Simulation summary

| compound | symmetry | case | method | remark | result | experimental value |
|---|---|---|---|---|---|---|
| β-tungsten disilicide | - | +1% [1-100] uniaxial strain | DFT (PBEsol) | - | energy relative to the unstrained cell 1.599 meV/atom; uniaxial stress, positive in tension 3.795 GPa | - |
| In3Ga2P3As2 | Imm2 | +1% biaxial strain in the (001) plane | HISS | - | volume 24 Å³ per atom | - |
| cobalt digermanide | I4/mcm, tetragonal | - | DFT-LDA | - | formation energy -0.2 eV per atom | - |
| strontium peroxide | Pa-3, cubic | - | HSE06 hybrid DFT | without LO-TO splitting | highest zone-center phonon 941 cm⁻¹ | SrO2 (I4/mmm): highest zone-centre phonon = 865 cm⁻¹ (powder, Raman) |
| ordered Mg0.8Zn0.2Se | I4/m, tetragonal | - | DFT-LDA | doubtful: it includes the strain energy of another functional's geometry | formation energy -1.1 eV per atom | - |
| RuAgBi2O6 | R3, rhombohedral | - | SevenNet-l3i5 (machine-learned potential) | - | formation energy -0.9 eV per atom | - |
| PdAuMg | I4mm, tetragonal | - | r2SCAN meta-GGA | - | volume 16 Å³ per atom | - |
| Hf5AlN4 | I4/m, tetragonal | at 6 gigapascals | r2SCAN meta-GGA | - | volume 13 Å³ per atom | - |
| B2NP | Pmc21 | -3.6% biaxial strain in the (100) plane | PET-OMAD-S (machine-learned potential) | - | energy relative to the unstrained cell 47.03 meV/atom; mean in-plane stress, positive in tension -25.06 GPa | - |
| HfTa2Pt2S10 | C2/m, monoclinic | biaxial ε∥ = -0.75%, (100) plane | TM | - | density of states within about 0.4 eV of the Fermi level 0.286 states/eV per atom | - |
| ordered SnSSe0.5Te0.5 | P3m1, trigonal | - | r²SCAN+rVV10 | - | density of states within about 0.2 eV of the Fermi level 0.189 states/eV per atom | - |
| AlN | F-43m | +1.12% shear strain between [110] and [001] | G0W0+BSE | - | refractive index at 589 nm with excitons 2.233 | unstrained AlN (phase not stated): refractive index = 2.2 (single crystal, approximate, nearly constant over 400-600 nm) |
| CdHg3Te4 | R3m | - | MS-PBEl | doubtful: it includes the strain energy of another functional's geometry | formation energy -0.3 eV per atom | - |
| Ta6O | C2/m, monoclinic | - | DFT (PBEsol) | without LO-TO splitting | highest zone-center phonon 653 cm⁻¹ | - |
| KRb3Cl4F4 | Amm2 | - | MACE-MPA-0 (machine-learned potential) | without LO-TO splitting | highest zone-center phonon 387 cm⁻¹ | - |
| Ca6SeS5 | C2/m, monoclinic | - | DD-RSH-CAM+SOC | - | theoretical band gap 4.0 eV | - |